Simulation summary

Nb7SrO9 [No. 123], neutral niobium-site vacancy (V(Nb)) (site 1 of 3), 34-atom supercell by PBEsol+DMFT -> largest long-lived d-shell local moment in the paramagnetic state 0.067 Bohr magnetons, largest unscreened (instantaneous) d-shell local moment 1.561 Bohr magnetons
Cd2Ge2P3As [No. 5] by r2SCAN -> average distance between Ge and its 4 nearest neighbours 2.363 Å
TlSe-type InGaSe2 [I4/mcm] by LDA (remark: doubtful: it includes the strain energy of another functional's geometry) -> enthalpy of formation -0.43 eV per atom
Al2GaInN4 [No. 112], neutral gallium-site vacancy (V(Ga)), pure-element reservoirs, 32-atom supercell by LDA (remark: doubtful: it includes the strain energy of another functional's geometry) -> E_f 7.49 eV
Zr2TiVC4 [R3m], (11-20) surface, 4.7 Å film by HSE06 -> electron work function 3.77 eV
IrNiCuAlGa2 [I4mm] by PBEsol -> cell volume per atom 12.8 A^3/atom
ZnAgGd2(110) [No. 123], film thickness 10.1 Å by HSE06 -> density of states within about 0.2 eV of the Fermi energy 0.690 states/eV per atom, spin polarization near E_F 24.86 %, maximum local spin moment 7.380 Bohr magnetons
Mg2Au3Ag4 [C2/m] by EAM (force field) -> bulk modulus 97 GPa
NiPtTi6Si8 [No. 6], neutral nickel-on-silicon antisite (Ni(Si)) (site 7 of 8), pure-element reservoirs, 32-atom supercell by OFR2 (remark: doubtful: it includes the strain energy of another functional's geometry) -> E_f -0.15 eV
K2B2S7 [No. 2], neutral sulfur-site vacancy (V(S)) (site 3 of 4), 44-atom supercell by HSE06 -> calculated maximum gap around the Fermi energy 3.666 eV, calculated HOMO-LUMO gap 3.666 eV
rhombohedral TiBaO3, chromium replacing titanium (Cr(Ti)), doped with 7.14% chromium by r2SCAN -> total magnetic moment per cell 2 Bohr magnetons, maximum local spin moment 1.794 Bohr magnetons
La2ZnIrO6 [P21/c] by HSE06 -> maximum local spin moment 0.576 Bohr magnetons; vs experiment: ordered moment 0.87 μB (monoclinic double perovskite, for Ir, 1.8 K, neutron powder diffraction)
Na2ZrTeO6 [R-3], (11-20) surface, 5.5 Å film by PBEsol -> specific surface energy 1.09 J m⁻²
ZnCaBaSb2 [No. 36], germanium replacing antimony (Ge(Sb)) (8-fold site), on 1 of 12 sublattice sites by r2SCAN -> unit-cell edge length a 4.628 Å, b 18.31 Å, unit-cell edge length c 7.383 Å, avg. dopant–NN distance (8 neighbors) 3.058 Å, change in average atomic volume -1.239 %
Pd2CaSb [No. 62], zirconium replacing calcium (Zr(Ca)), on 1 of 8 sublattice sites by r2SCAN -> density of states within about 0.4 eV of the Fermi energy 0.321 states/eV per atom
MoBaO3 [No. 166] by PBEsol+SOC -> density of states within about 0.4 eV of the Fermi energy 0.408 states/eV per atom
Pd3Pt3S11Cl [No. 12], middle dopant pair by PBE0 (remark: doubtful: it includes the strain energy of another functional's geometry) -> energy change ΔE on forming the pair from isolated defects 0.694 eV
AlAu2Zr [No. 225], niobium replacing zirconium (Nb(Zr)), on 1 of 8 sublattice sites by r2SCAN -> unit-cell edge length a 6.596 Å, avg. dopant–NN distance (8 neighbors) 2.829 Å, change in average atomic volume -0.607 %
Y4N3 [No. 221], carbon replacing nitrogen (C(N)), on 1 of 24 sublattice sites by MACE-MPA-0 (machine-learned potential) -> energy of substitution 2.80 eV
TiHf3Sr4O12 [No. 2], neutral strontium-site vacancy (V(Sr)) (8-fold site), pure-element reservoirs, 40-atom supercell by r2SCAN -> E_f 9.58 eV
NiAgCu5 [R3m], (11-20) surface, 5.2 Å film by MACE-MPA-0 (machine-learned potential) -> specific surface energy 1.32 J m⁻²
Ru2MoTi3(101) [No. 123], film thickness 11.6 Å by BEEF-vdW -> electron work function 3.98 eV
RhZr6Sb2 [No. 157], neutral antimony-site vacancy (V(Sb)), 27-atom supercell by PBEsol -> density of states within about 0.4 eV of the Fermi energy 0.969 states/eV per atom
Al2In4N5As [No. 8], neutral indium-on-aluminum antisite (In(Al)) (3-fold site), pure-element reservoirs, 36-atom supercell by optB88-vdW (remark: doubtful: it includes the strain energy of another functional's geometry) -> E_f 2.83 eV